- Ni2AgSn (space group Ama2, orthorhombic), under an applied pressure of 4 GPa: PET-OMAD-S (machine-learned potential) cell volume per atom 13.9 A^3/atom
- Mg4ZrAg5 (space group P4/mmm, tetragonal), +0.5% (110) biaxial strain: GGA-PBEsol cell volume per atom 18.1 A^3/atom
- PuRuB4 (space group Cmmm), +2% uniaxial strain along [010]: GGA-PBEsol (remark: not the ground state) cell volume per atom 10.0 A^3/atom
- RbPtO6I (space group P312, trigonal): r²SCAN cell volume per atom 16.6 A^3/atom
- In6N3PAs2 (space group P3m1, trigonal), ordered P3m1 structure with 17% unlike-atom pairs: PET-MAD-S 1.6 (machine-learned potential) cell volume per atom 21.0 A^3/atom
- NaYO2 (sodium yttrium oxide) (space group R-3m, rhombohedral): PET-OMat-S (machine-learned potential) cell volume per atom 14.1 A^3/atom; vs experiment: NaYO2 (C2/c): volume = 13.62 Å³/atom (diffraction)
- Mg3Lu4Al (space group P4/mmm, tetragonal), -1.2% (001) biaxial strain: r2SCAN+D3(BJ)+SOC cell volume per atom 23.7 A^3/atom
- ordered Rb2Zn0.5Cd0.5Si0.5Sn0.5 (space group Cm, monoclinic): r²SCAN cell volume per atom 38.2 A^3/atom
- KNbO3 (space group P4mm), -1% biaxial strain in the (110) plane: r²SCAN cell volume per atom 12.8 A^3/atom; vs experiment: unstrained KNbO3 (P4mm): volume = 12.98 Å³/atom (diffraction)
- tetrataenite (FeNi), ε_[001] = -1.2%, uniaxial: PET-OMat-S (machine-learned potential) cell volume per atom 11.2 A^3/atom; vs experiment: unstrained FeNi (P4/mmm): volume = 11.49 Å³/atom (diffraction)
- BaCaHgP2 (space group Cmc21): r²SCAN cell volume per atom 26.5 A^3/atom
- Fe2MnNi4 (space group Imm2, orthorhombic): r²SCAN (remark: doubtful: it relaxed to a cell whose proportions differ from the given one's by over 8%) cell volume per atom 11.4 A^3/atom
- Ti3Cu4 (space group I4/mmm), -1.5% uniaxial strain along [110]: GGA-PBEsol cell volume per atom 13.3 A^3/atom; vs experiment: unstrained Ti3Cu4 (I4/mmm): volume = 13.86 Å³/atom (diffraction)
- Co2PdPtNi8 (space group C2/m, monoclinic): HSE (remark: doubtful) cell volume per atom 12.1 A^3/atom
- V2Pb (space group I4/mmm, tetragonal): rSCAN cell volume per atom 16.6 A^3/atom
- ZrAuAl (space group Pnma, orthorhombic): GGA-PBEsol cell volume per atom 18.1 A^3/atom
- VS2 (vanadium(IV) sulfide) (space group P-3m1, trigonal): rev-vdW-DF2 cell volume per atom 16.7 A^3/atom
- AgHSe (space group Cc, monoclinic): WC cell volume per atom 18.3 A^3/atom
- TiSn3SSe7 (space group P3m1, trigonal), +1.5% (0001) biaxial strain: rVV10 cell volume per atom 25.9 A^3/atom
- CuScSeTe (space group R3m, rhombohedral): r²SCAN cell volume per atom 27.1 A^3/atom
- SrZnSi2O6 (space group R-3, rhombohedral): PBEsol+D3 cell volume per atom 12.0 A^3/atom
- BaLaFeRuO6 (space group P-421m): r²SCAN cell volume per atom 12.5 A^3/atom
- Nb2TiVO8 (space group Cmmm, orthorhombic): PET-OMat-S (machine-learned potential) cell volume per atom 11.6 A^3/atom
- cubic caesium lead bromide (space group Pm-3m, cubic): r²SCAN cell volume per atom 41.8 A^3/atom; vs experiment: volume = 40.45 Å³/atom (diffraction)